When LiBiOS (P4/nmm) is calculated with vdW-DF-cx, the C33 is 85.63 GPa, the C44 is 40.52 GPa and the ν (Hill average) is 0.260.
When Bi<sub>2</sub>Mg<sub>2</sub>Ca (P-3m1) is calculated with r²SCAN, the C33 is 68.21 GPa, the C44 is 26.85 GPa, the ν (Hill average) is 0.226, the isotropic aggregate V<sub>P</sub> is 3.628 km s⁻¹, the polycrystalline transverse sound velocity is 2.159 km s⁻¹ and the elastic Debye temperature θ<sub>D</sub> is 228.9 K.
Experimentally, Cd (P63/mmc) has a C33 of 51.3 GPa (hexagonal, single crystal, 293 K, isothermal), a C44 of 20.4 GPa (single crystal, 298 K), a longitudinal speed of sound of 2800 m/s (typical value), a transverse speed of sound of 1.5 km/s (293 K, isotropic solid) and a Debye temperature of 209 K (A3). When hcp elemental cadmium is calculated with GGA-PBEsol, the C33 is 49.24 GPa, the C44 is 12.55 GPa, the isotropic aggregate V<sub>P</sub> is 3.061 km s⁻¹, the polycrystalline transverse sound velocity is 1.525 km s⁻¹ and the elastic Debye temperature θ<sub>D</sub> is 184.1 K.
When AlInP<sub>2</sub> (P3m1) is calculated with GGA-PBEsol, the C33 is 153.1 GPa and the C44 is 30.24 GPa.
We ran DFT-LDA on GaInP<sub>2</sub> (P-4m2) (fixed InGaAs<sub>2</sub> cell) and found that its C33 is 85.15 GPa, its C44 is 47.17 GPa, its ν (Hill average) is 0.170, its isotropic aggregate V<sub>P</sub> is 4.837 km s⁻¹, its polycrystalline transverse sound velocity is 3.051 km s⁻¹ and its elastic Debye temperature θ<sub>D</sub> is 343.1 K.
When K<sub>2</sub>SnF<sub>6</sub> (dipotassium hexafluorostannate) (P-3m1) is calculated with GGA-PBE, the C33 is 35.12 GPa, the C44 is 5.29 GPa, the ν (Hill average) is 0.332, the isotropic aggregate V<sub>P</sub> is 3.260 km s⁻¹, the polycrystalline transverse sound velocity is 1.635 km s⁻¹ and the elastic Debye temperature θ<sub>D</sub> is 214.1 K.
When CuPt-ordered Ga<sub>2</sub>PAs is calculated with GGA-PBEsol, the C33 is 159.2 GPa, the C44 is 42.46 GPa, the ν (Hill average) is 0.241, the hardness (Vickers, empirical estimate) is 7.262 GPa, the isotropic aggregate V<sub>P</sub> is 5.437 km s⁻¹ and the polycrystalline transverse sound velocity is 3.174 km s⁻¹.
When GaInRb<sub>2</sub>Se<sub>4</sub> (I-42m) is calculated with AM05, the C33 is 73.54 GPa and the C44 is 9.30 GPa.
We ran GGA-PBEsol on AlInN<sub>2</sub> (P3m1) and found that its C33 is 333.1 GPa and its C44 is 62.35 GPa.
In experiments on MgO (periclase, Fm-3m), the transverse speed of sound is 6.05 km/s (298 K, isotropic aggregate (VRH)). In experiments on unstrained MgO (Fm-3m), the Poisson's ratio is 0.175 and the Debye temperature is 950 K (calorimetric, from low-temperature heat capacity). In experiments on unstrained MgO (rock salt, Fm-3m), the longitudinal speed of sound is 9.71 km/s (polycrystal). When B4 magnesium monoxide (fixed ZnO cell) is calculated with GGA-PBEsol, the C33 is 175.4 GPa, the C44 is 48.91 GPa, the ν (Hill average) is 0.326, the isotropic aggregate V<sub>P</sub> is 8.198 km s⁻¹, the polycrystalline transverse sound velocity is 4.168 km s⁻¹ and the elastic Debye temperature θ<sub>D</sub> is 609.8 K.
We ran GGA-PBEsol on Sn<sub>2</sub>CdAu (P-3m1) and found that its C33 is 106.8 GPa and its C44 is 17.77 GPa.
When GeSi3 (P-4m2) is calculated with GGA-PBE, the C33 is 136.3 GPa, the C44 is 69.04 GPa, the ν (Hill average) is 0.206, the hardness (Vickers, empirical estimate) is 8.691 GPa, the isotropic aggregate V<sub>P</sub> is 7.177 km s⁻¹ and the polycrystalline transverse sound velocity is 4.367 km s⁻¹.
We ran PBE+D3(BJ) on Re<sub>2</sub>S<sub>3</sub>Se (P3m1) and found that its C33 is 74.34 GPa, its C44 is 23.38 GPa and its ν (Hill average) is 0.249.
When CdAgN (P-6m2) is calculated with DFT-LDA, the C33 is 291.1 GPa and the C44 is 15.97 GPa.
When TaLi<sub>2</sub>SbO<sub>6</sub> (R3) is calculated with GGA-PBEsol, the C33 is 268.0 GPa, the C44 is 117.9 GPa, the ν (Hill average) is 0.204, the isotropic aggregate V<sub>P</sub> is 6.433 km s⁻¹, the polycrystalline transverse sound velocity is 3.923 km s⁻¹ and the elastic Debye temperature θ<sub>D</sub> is 587.5 K.
When AlGaP<sub>2</sub> (R3m) (fixed GaAlAs<sub>2</sub> cell) is calculated with GGA-PBE, the C33 is 111.8 GPa, the C44 is 39.07 GPa, the ν (Hill average) is 0.131, the isotropic aggregate V<sub>P</sub> is 6.026 km s⁻¹, the polycrystalline transverse sound velocity is 3.926 km s⁻¹ and the elastic Debye temperature θ<sub>D</sub> is 446.7 K.
When Ca2AsCl (P3m1) is calculated with GGA-PBEsol, the C33 is 66.97 GPa, the C44 is 3.76 GPa and the ν (Hill average) is 0.368.
Measurements on GaN (P63mc) find a C33 of 398 GPa (wurtzite, single crystal, bulk), a C44 of 105 GPa (wurtzite), a Poisson's ratio of 0.23 (wurtzite), a Knoop hardness of 10.8 GPa (wurtzite, 300 K), a longitudinal speed of sound of 7.799 km/s (single crystal, average of measured single-crystal elastic constants) and a transverse speed of sound of 4.444 km/s (single crystal, average of measured single-crystal elastic constants). We ran GGA-PBE on GaN (gallium mononitride) and found that its C33 is 356.4 GPa, its C44 is 89.45 GPa, its ν (Hill average) is 0.246, its hardness (Vickers, empirical estimate) is 15.78 GPa, its isotropic aggregate V<sub>P</sub> is 7.245 km s⁻¹ and its polycrystalline transverse sound velocity is 4.204 km s⁻¹.
We ran GGA-PBE on Li3AgO3 (P42/mnm) and found that its C33 is 111.4 GPa, its C44 is 29.46 GPa, its ν (Hill average) is 0.301, its isotropic aggregate V<sub>P</sub> is 5.551 km s⁻¹, its polycrystalline transverse sound velocity is 2.962 km s⁻¹ and its elastic Debye temperature θ<sub>D</sub> is 444.9 K.
Experimentally, unstrained SnSe2 (1T, CdI2-type, P-3m1) has a Debye temperature of 180 K (powder, calorimetric, low-temperature heat capacity). We ran GGA-PBE on SnSe<sub>2</sub> (stannic selenide) (I-42d) (fixed GeSe<sub>2</sub> cell) and found that its C33 is 28.76 GPa, its C44 is 18.93 GPa, its ν (Hill average) is 0.349, its isotropic aggregate V<sub>P</sub> is 2.441 km s⁻¹, its polycrystalline transverse sound velocity is 1.176 km s⁻¹ and its elastic Debye temperature θ<sub>D</sub> is 127.2 K.
When Si<sub>3</sub>Sn (P-4m2) is calculated with GGA-PBE, the C33 is 117.7 GPa, the C44 is 56.25 GPa, the ν (Hill average) is 0.226, the hardness (Vickers, empirical estimate) is 7.093 GPa, the isotropic aggregate V<sub>P</sub> is 6.129 km s⁻¹ and the polycrystalline transverse sound velocity is 3.647 km s⁻¹.
Measurements on MgSiO3 (R-3) find a C33 of 382 GPa (ilmenite, single crystal) and a C44 of 106 GPa (ilmenite structure, 298 K). We ran GGA-PBEsol on akimotoite (magnesium metasilicate) and found that its C33 is 348.0 GPa and its C44 is 100.7 GPa.
We ran GGA-PBE on Li<sub>3</sub>P (trilithium phosphide) (P6/mmm) and found that its C33 is 83.44 GPa, its C44 is 3.01 GPa and its ν (Hill average) is 0.283.
In the lab, TiO2 (P42/mnm) shows a C33 of 484 GPa (rutile, single crystal, 293 K), a C44 of 125 GPa (rutile, single crystal, 293 K) and a Poisson's ratio of 0.28 (rutile). When rutile titanium(IV) oxide (P4<sub>2</sub>/mnm) is calculated with GGA-PBE, the C33 is 476.1 GPa, the C44 is 116.1 GPa and the ν (Hill average) is 0.282.